DFT results

Fe2Co2Ni3Pt (I4mm) by PET-OMat-S (machine-learned potential) → compression modulus 176 GPa
(010) Ge5S2Te3 surface (Cm), 8.0 Å slab by HSE06@PBE → theoretical smallest direct gap 1.253 eV
CoNiAs2 (Pnnm), (001) surface, 3.6 Å film by PET-OMat-S (machine-learned potential) → specific surface energy 0.54 J m-2
α-MgH2 (P42/mnm), (001) surface, 9.0 Å film by r2SCAN → CBM depth below vacuum 1.75 eV
(10-10) wurtzite aluminium nitride surface (P6_3mc), 10.8 Å slab by vdW-DF-cx → theoretical E_gap 2.72 eV; vs measured: bulk AlN (adamantine, P63mc): band gap 6.2 eV (300 K)
(110) NbBi surface (I4_1md), 6.8 Å slab by PBE → specific surface energy 0.50 J m-2
WMoSe4 (P-6m2), neutral vacancy on the selenium sublattice (VSe) (next to 3 Mo), -1.2% biaxial strain in the (0001) plane, 24-atom supercell by PBE+D3(BJ) → theoretical largest gap near EF 0.283 eV, theoretical energy gap between occupied and unoccupied states 0.283 eV; vs measured: Mo0.5W0.5Se2 (monolayer, P63/mmc): optical gap 1.63 eV (monolayer, 12 K, photoluminescence)
(11-20) GaAl2As3 surface (P3m1), 8.0 Å slab by HSE06@PBE → theoretical smallest direct gap 2.072 eV
(110) V5S4 surface (I4/m), 12.5 Å slab by PET-OMat-S (machine-learned potential) → specific surface energy 0.73 J m-2
β-indium(II) selenide, nanosheet, 2-layer by PBE+D3(BJ) → theoretical E_gap 1.06 eV; vs measured: bulk InSe (P63/mmc): band gap 1.28 eV
(010) orthorhombic indium(II) sulfide surface, 16.0 Å slab by WC → work function φ 4.37 eV
CaFe2P2 (I4/mmm), (100) surface, 3.8 Å film by LDA (remark: doubtful: it includes the strain energy of another functional's geometry) → specific surface energy 2.32 J m-2
(010) ZrPtSi surface (Pnma), 5.9 Å slab by SevenNet-l3i5 (machine-learned potential) → specific surface energy 1.78 J m-2
InGaPAs (R3m) by MACE-MPA-0 (machine-learned potential) → volume 25.2 Å³/atom
HfSnSi2O8 (P-1) by LAK (remark: doubtful: it includes the strain energy of another functional's geometry) → formation energy referenced to the P21/c phases of SnSiO4 and HfSiO4 3.044 meV/atom
In2BiGaO6 (R3) by PBE+D3(BJ) → hole effective mass mh* harmonically averaged over directions 2.087 m0